DFT results

| compound | space group | system | theory | remark | result | measured |
|---|---|---|---|---|---|---|
| P2PbSn | R3m | - | PBE+D3(BJ) | - | lattice constant a 4.019 Å; lattice constant c 26.16 Å; density 5.280 g/cm³; mean distance to the nearest neighbour 2.561 Å; shortest distance from P to its first shell of neighbours 2.487 Å; longest distance from P to its first shell of neighbours 2.698 Å | - |
| Li2LuBiS4 | C2/m | - | revPBE | - | energy of formation -1.28 eV per atom | - |
| Sn3Ge | P-4m2 | -2.4% biaxial strain in the (001) plane | PET-OMAD-S (machine-learned potential) | - | volume 30.9 Å³ per atom | - |
| anti-Ruddlesden-Popper Sr4Sb2O | I4/mmm | - | MACE-MPA-0 (machine-learned potential) | - | volume 31.0 Å³ per atom | - |
| AlLuO3 | P3m1 | - | DFT (r2SCAN) | - | volume 11.7 Å³ per atom | - |
| TaWMoS6 | - | sheet | optB86b-vdW | - | work function 5.88 eV | - |
| stishovite (silica) | - | +1.2% uniaxial strain along [110] | MACE-MPA-0 (machine-learned potential) | - | energy relative to the unstrained cell 1.807 meV/atom; uniaxial stress, positive in tension 5.832 GPa | - |
| Mg6S5Se | P3m1 | +1% biaxial strain in the (10-10) plane | PBE0@PBE | - | calculated smallest direct gap 4.313 eV | - |
| La4Y2O9 | R3 | +1% biaxial strain in the (0001) plane, other dimensions held | B3LYP+D3(BJ)-ATM | - | calculated band gap 5.84 eV | - |
| AsGa3In3P5 | P3m1 | +3% shear strain between [1-100] and [0001] | DFT (PBE) | - | energy relative to the unstrained cell 2.093 meV/atom; shear stress 0.925 GPa | - |
| Cu2WS4 (copper tungsten sulfide) | - | two-dimensional crystal, +4% biaxial strain in its plane | DFT (r2SCAN) | doubtful | lowest optical phonon at the zone centre (negative if imaginary) 107.2 cm⁻¹ | - |
| matlockite-type BaFI | P4/nmm | -2.25% uniaxial strain along [110] | DFT (PBE) | - | hole mass (harmonic mean over directions) 1.025 m_e; energy relative to the unstrained cell 1.131 meV/atom; uniaxial stress, positive in tension -0.497 GPa | - |
| Mn5Si3 | P6_3/mcm | -3% biaxial strain in the (0001) plane | PET-OMat-S (machine-learned potential) | - | energy relative to the unstrained cell 21.86 meV/atom; mean in-plane stress, positive in tension -11.34 GPa | - |
| BaO (barium oxide) | P4/nmm | - | rev-vdW-DF2 | doubtful: the cell is unstable against strain in DFT | elastic constant C11 62.76 GPa; elastic constant C12 111.2 GPa; elastic constant C13 7.35 GPa; elastic constant C33 55.08 GPa; elastic constant C44 14.50 GPa | - |
| CdZr | P4/nmm | - | DFT (PBE) | - | energy of formation -0.12 eV per atom | - |
| C2MoZr | P4/mmm | +1.5% biaxial strain in the (001) plane, other dimensions held | DFT-LDA | - | density of states within about 0.2 eV of the Fermi level 0.451 states/eV per atom; mean Fermi velocity 6.016 10⁵ m/s | - |
| Fe2NiPd | P4/mmm | +1.5% biaxial strain in the (001) plane | vdW-DF-C09 | doubtful | mean Fermi velocity 4.660 10⁵ m/s | - |
| Ag3Pd | P-6m2 | - | DFT-LDA | - | elastic Debye temperature 276.0 K | - |
| spinel CoCr2O4 | Fd-3m | -0.8% biaxial strain in the (001) plane | MACE-MPA-0 (machine-learned potential) | - | volume 10.7 Å³ per atom | unstrained CoCr2O4 (Fd-3m): volume = 10.34 Å³/atom (diffraction) |
| CdMnZnS3 | Imm2 | +0.75% biaxial strain in the (001) plane | DFT (PBEsol) | - | largest spin moment on one atom 3.899 μB; energy relative to the unstrained cell 0.375 meV/atom; mean in-plane stress, positive in tension 0.433 GPa | - |
| COPbZr | P3m1 | - | DFT-LDA | doubtful: it includes the strain energy of another functional's geometry | energy of formation -0.62 eV per atom | - |
| CSi5 | P-6m2 | +1% biaxial strain in the (0001) plane | SevenNet-0 (machine-learned potential) | - | energy relative to the unstrained cell 1.433 meV/atom; mean in-plane stress, positive in tension 1.400 GPa | - |
| Hf2O8SiTi | I-4m2 | +2% biaxial strain in the (001) plane | PET-OMat-S+D3(BJ) (machine-learned potential) | - | volume 11.8 Å³ per atom | - |
| Ge4SSe3 | Pm | at 1 GPa | GLLB-SC | - | calculated band gap 1.24 eV | GeS0.25Se0.75 (alloy, Pnma): band gap = 1.27 eV (nanostructure, diffuse reflectance) |